DFT results

Within DFT (PBE), rhombohedral NaGd3F10 (R3m) is found to have an average volume per atom of 13.6 Å³ per atom.

layered double perovskite BaYCo2O6 was studied in r2SCAN meta-GGA, where its average volume per atom equals 11.1 Å³ per atom.

Within r2SCAN meta-GGA, hexagonal YIrGa2 (P63/mmc) is found to have an average volume per atom of 18.8 Å³ per atom.

monoclinic trivanadium heptoxide (C2/m) was studied in r2SCAN meta-GGA, where its average volume per atom equals 13.3 Å³ per atom.

Within r2SCAN meta-GGA, tetragonal ZrVGe (P4/nmm) is found to have an average volume per atom of 16.9 Å³ per atom.

monoclinic LiZnH2(BH4) (Cc) was studied in DFT (PBE), where its average volume per atom equals 9.9 Å³ per atom.

Within r²SCANh, orthorhombic MgCdS2 (Pmc21) is found to have an average volume per atom of 23.9 Å³ per atom.

rhombohedral InCrO3 (R3c) was studied in r²SCAN+U, where its average volume per atom equals 11.0 Å³ per atom.

Within r2SCAN meta-GGA, tetragonal Ti3SbH2 (P42/mmc) is found to have an average volume per atom of 12.4 Å³ per atom.

Within r²SCAN+U, rhombohedral Ba4YMn3O12 (R-3m) is found to have an average volume per atom of 13.9 Å³ per atom.

Within r²SCAN+rVV10, T′-phase neodymium cuprate is found to have an average volume per atom of 13.5 Å³ per atom. In the lab, Nd2CuO4 (I4/mmm) shows a volume of 13.57 Å³/atom (293 K, diffraction).

Within r2SCAN meta-GGA, CrB-type tantalum monoboride is found to have an average volume per atom of 11.2 Å³ per atom. In the lab, TaB (Cmcm) shows a volume of 11.21 Å³/atom (diffraction).